Simulation summary

Within DD-r²SCANH, Ta-site Ag (AgTa) in M'-YTaO4 (P2/c) (1 out of 4) is found to have a theoretical largest gap near E_F of 3.211 eV and a theoretical energy of the lowest unoccupied state relative to the highest occupied state of 2.973 eV. As measured, YTaO4 (P2/c) has an optical gap of 5.1 eV (at an unstated temperature, from absorption and luminescence, on a powder).
Within r²SCAN+rVV10, the neutral Sc vacancy (VSc) (site 2 of 3) in Sc5AlN6 (Cmmm) (supercell of 24 atoms) (remark: doubtful: the moment doesn't fit the electron count, so bands are partly filled on this k-mesh) is found to have a theoretical largest gap near E_F of 0.750 eV and a theoretical energy of the lowest unoccupied state relative to the highest occupied state of 0.000 eV.
Within PBEsol, Cd-site Na (NaCd) in CdTe (1 out of 16) is found to have a theoretical largest gap near E_F of 0.770 eV and a theoretical energy of the lowest unoccupied state relative to the highest occupied state of 0.000 eV. When undoped CdTe (F-43m) is measured, the band gap is 1.44 eV.
Gd-site Y (YGd) (site 2 of 2) in hexagonal GdInO3 (1 out of 6) was studied in HSE06, where its theoretical largest gap near E_F equals 3.439 eV, its theoretical energy of the lowest unoccupied state relative to the highest occupied state equals 3.439 eV, its total spin moment per cell equals 35 μ_B and its largest local magnetic moment (spin contribution) equals 6.843 μ_B.
Ga2Al2As3Sb (Cmm2) was studied in r2SCAN, where its theoretical largest gap near E_F equals 0.846 eV and its theoretical energy of the lowest unoccupied state relative to the highest occupied state equals 0.846 eV.
RaS2 (C2/c) was studied in B1WC, where its theoretical largest gap near E_F equals 2.878 eV and its theoretical energy of the lowest unoccupied state relative to the highest occupied state equals 2.878 eV.
Within HSE06, Cs2MoCl4Br2 (I4/mmm) (remark: doubtful) is found to have a theoretical largest gap near E_F of 1.405 eV.
Within HSE06, Ba2AgCuTe2F2 (P-4m2) is found to have a theoretical largest gap near E_F of 2.385 eV and a theoretical energy of the lowest unoccupied state relative to the highest occupied state of 2.385 eV.
Within AM05, a neutral Hg-on-Zn antisite (HgZn) (site 1 of 4) in MgHgZn4S6 (P3m1) (supercell of 36 atoms) is found to have a theoretical largest gap near E_F of 1.098 eV and a theoretical energy of the lowest unoccupied state relative to the highest occupied state of 1.098 eV.
S-site Se (SeS) in KN2O2SF5 (P2_1/m) (1 out of 4) was studied in DD-r²SCANH, where its theoretical largest gap near E_F equals 6.896 eV and its theoretical energy of the lowest unoccupied state relative to the highest occupied state equals 6.896 eV.
A neutral Y vacancy in Y2ScGaN4 (C2/m) (32-atom cell) was studied in r2SCAN (remark: doubtful: the moment doesn't fit the electron count, so bands are partly filled on this k-mesh), where its theoretical largest gap near E_F equals 0.910 eV and its theoretical energy of the lowest unoccupied state relative to the highest occupied state equals 0.000 eV.
Within DD-r²SCANH, Se-site Te (TeSe) (site 3 of 4) in delta-GaSe (P6_3mc) (1 out of 24) is found to have a theoretical largest gap near E_F of 2.140 eV and a theoretical energy of the lowest unoccupied state relative to the highest occupied state of 2.140 eV. Experimentally, GaSe (P63mc) has a band gap of 2.3 eV (film, 3 layers, 77 K, scanning tunnelling spectroscopy).
The neutral Ta vacancy (Vac_Ta) in TaVRuAl (F-43m) (supercell of 32 atoms) was studied in HSE06 (remark: doubtful: the moment doesn't fit the electron count, so bands are partly filled on this k-mesh), where its theoretical largest gap near E_F equals 0.235 eV, its theoretical energy of the lowest unoccupied state relative to the highest occupied state equals 0.000 eV, its total spin moment per cell equals 20.25 μ_B and its largest local magnetic moment (spin contribution) equals 2.388 μ_B.
α′-Ga2S3 (Cc) was studied in HISS, where its theoretical largest gap near E_F equals 3.491 eV and its theoretical energy of the lowest unoccupied state relative to the highest occupied state equals 3.491 eV. In the lab, it shows a band gap of 2.8 eV.
La-site Y (YLa) in LaGe2TaO8 (I-4) (1 out of 4) was studied in r²SCAN+D3(BJ), where its theoretical largest gap near E_F equals 3.758 eV and its theoretical energy of the lowest unoccupied state relative to the highest occupied state equals 3.758 eV.
Re substituting for Zn in ZnO2 (Pa-3) (1 in 8) was studied in HSE06 (remark: doubtful), where its theoretical largest gap near E_F equals 0.760 eV. In experiments on ZnO2 (Pa-3), the band gap is 4.5 eV (nanostructure, optical measurement).